Computed values

Calculations on the (301) surface of NiAl [Pm-3m] (unreconstructed, vicinal to Al-ended (100), second lowest-energy edge termination in PBEsol at midway chemical potentials, whose least coordinated atom is Al with 6 neighbours, with 0.5 more Al atoms per period than the crystal and its terraces would have) with GGA-PBEsol (remark: not checked against measurements) yield a work function of 4.21 eV. Measurements on NiAl (CsCl structure (B2), Pm-3m) find a work function of 4.81 eV ((110) face, photoemission low-energy cutoff).
Calculations on niobium trialuminide(100) surface [I4/mmm] (axes: 3.8 × 3.8 × 8.6 Å) with RPBE//rev-vdW-DF2 (remark: not checked against measurements) yield a work function of 4.25 eV.
With r²SCAN+rVV10//rev-vdW-DF2, we obtain for the (101) surface of HfSi [Pnma] (outer planes as cut: Si/HfSi/Hf/Hf at depths of 0.0/0.4/1.5/1.9 Å, axes: 6.9 × 3.8 × 5.2 Å) (remark: not checked against measurements) a work function of 4.75 eV.
Calculations on the (001) surface of CuAl [C2/m] (outer planes as cut: Cu/Cu/Al/AlCu at depths of 0.0/0.1/1.3/1.4 Å, axes: 12.1 × 4.1 × 6.9 Å) with RPBE//rev-vdW-DF2 (remark: not checked against measurements) yield a work function of 4.54 eV.
With rev-vdW-DF2, we obtain for the (100) surface of Rh2Si [Pnma] (outer planes as cut: Si/Rh/Rh/Rh at depths of 0.0/0.3/1.1/1.3 Å, axes: 5.5 × 3.9 × 7.4 Å) (remark: not checked against measurements) a work function of 4.94 eV.
With GGA-PBEsol, we obtain for Ge-alloyed Cu(100), with a top-layer Ge fraction of 0.25 (remark: the added element's arrangement is assumed) a work function of 4.60 eV.
With rev-vdW-DF2, we obtain for the (111) surface of PtSi [Pnma] (outer planes as cut: Pt/Pt/Si/Pt at depths of 0.0/0.3/1.1/1.4 Å, axes: 5.7 × 3.6 × 6.0 Å) (remark: not checked against measurements) a work function of 5.12 eV. Experiment gives PtSi (Pnma) a work function of 5.4 eV (approximate mid-value of reported values).
Calculations on the (111) facet of Ni with RPBE yield a work function of 4.86 eV.
Calculations on titanium nitride(221) surface [Fm-3m] (miscut from nitrogen-terminated (111), not reconstructed, second most favorable edge in PBEsol at the middle of the chemical potential range, most undercoordinated atom N with 2 neighbors, 0.33 N atoms per period above the bulk-plus-terrace count) with r²SCAN+rVV10 on rescaled PBEsol geometries (remark: not checked against measurements) yield a work function of 7.48 eV. Experimentally, TiN (Fm-3m) has a work function of 4.7 eV.
With optB88-vdW//rev-vdW-DF2, we obtain for diplatinum silicide(101) surface [I4/mmm] (outer planes as cut: Pt/Pt/Si/Pt at depths of 0.0/1.7/2.5/3.3 Å, axes: 4.0 × 4.0 × 6.0 Å) (remark: not checked against measurements) a work function of 4.77 eV. In the lab, Pt2Si (I4/mmm) shows a work function of 5.6 eV (approximate mid-value of reported values).
Calculations on zirconium trialuminide(101) surface [I4/mmm] (outer planes as cut: Al/Al/Zr/Al at depths of 0.0/0.5/1.0/1.5 Å, axes: 4.0 × 4.0 × 17.3 Å) with optB88-vdW//rev-vdW-DF2 (remark: not checked against measurements) yield a work function of 4.25 eV. Experiment gives ZrAl3 (phase not stated) a work function of 3.31 eV (1400 K, approximate).
With r²SCAN+rVV10, we obtain for Sn-alloyed Mo(110), with a top-layer Sn fraction of 0.25 (remark: the added element's arrangement is assumed) a work function of 4.55 eV.
With r²SCAN+rVV10//rev-vdW-DF2, we obtain for copper dialuminide(211) surface [I4/mcm] (outer planes as cut: Cu/Cu/Al/Al at depths of 0.0/1.2/1.4/1.7 Å, axes: 6.0 × 6.0 × 4.9 Å) (remark: not checked against measurements) a work function of 4.12 eV.
Calculations on intermetallic IrAl(211) surface [Pm-3m] with r²SCAN+rVV10//rev-vdW-DF2 (remark: not checked against measurements) yield a work function of 4.68 eV.
With RPBE//rev-vdW-DF2, we obtain for tungsten disilicide(112) surface [I4/mmm] (outer planes as cut: W/Si/Si/W at depths of 0.0/0.7/1.3/2.0 Å, axes: 3.2 × 3.2 × 7.9 Å) (remark: not checked against measurements) a work function of 3.67 eV. When WSi2 (I4/mmm) is measured, the work function is 4.7 eV (300 K).
With RPBE//rev-vdW-DF2, we obtain for rhodium silicide(101) surface [Pnma] (outer planes as cut: Rh2/Si/Si/Si at depths of 0.0/0.2/0.7/1.8 Å, axes: 5.6 × 3.1 × 6.4 Å) (remark: not checked against measurements) a work function of 4.35 eV.
Calculations on tantalum trialuminide(100) surface [I4/mmm] (axes: 3.8 × 3.8 × 8.6 Å) with rev-vdW-DF2 (remark: not checked against measurements) yield a work function of 4.53 eV. Experimentally, Al3Ta (phase not stated) has a work function of 3 eV (1500 K, approximate).
With RPBE, we obtain for Mg-alloyed Ir(111), with a top-layer Mg fraction of 0.25 (remark: the added element's arrangement is assumed) a work function of 4.66 eV.
With LDA on rescaled PBEsol geometries, we obtain for the (221) surface of Al [Fm-3m] (unreconstructed, vicinal to (111)) (remark: not checked against measurements) a work function of 4.22 eV. Experiment gives Al (Fm-3m) a work function of 4.41 eV.
With PBEsol on r²SCAN+rVV10 geometries, we obtain for adsorbate-free Ru(0001) a work function of 5.17 eV.
With r²SCAN+rVV10 on rescaled PBEsol geometries, we obtain for ruthenium aluminide(320) surface [Pm-3m] (off-axis (110), non-reconstructed, step termination of second-lowest PBEsol energy at midpoint μ, min. coordination 8 at Ru, Al deficiency of 0.5 atoms/period after accounting for bulk and terraces) (remark: not checked against measurements; run without spin, though a magnetic state lies lower) a work function of 4.60 eV.
With optB88-vdW//rev-vdW-DF2, we obtain for nickel monosilicide(201) surface [Pnma] (outer planes as cut: Ni/Si/Ni/Si at depths of 0.0/0.1/0.3/0.6 Å, axes: 5.2 × 3.4 × 5.6 Å) (remark: not checked against measurements) a work function of 5.07 eV. In the lab, NiSi (Pnma) shows a work function of 4.84 eV.
With optB88-vdW//rev-vdW-DF2, we obtain for intermetallic PdAl(201) surface [P213] (outer planes as cut: Pd/Al/Al/Al at depths of 0.0/0.2/0.5/0.9 Å) (remark: not checked against measurements) a work function of 4.30 eV.
Calculations on the (11-21) surface of Ni2Al3 [P-3m1] (outer planes as cut: Al/Al/Ni/Al at depths of 0.0/0.6/0.9/1.2 Å, axes: 4.0 × 4.0 × 4.9 Å) with rev-vdW-DF2 (remark: not checked against measurements) yield a work function of 4.33 eV.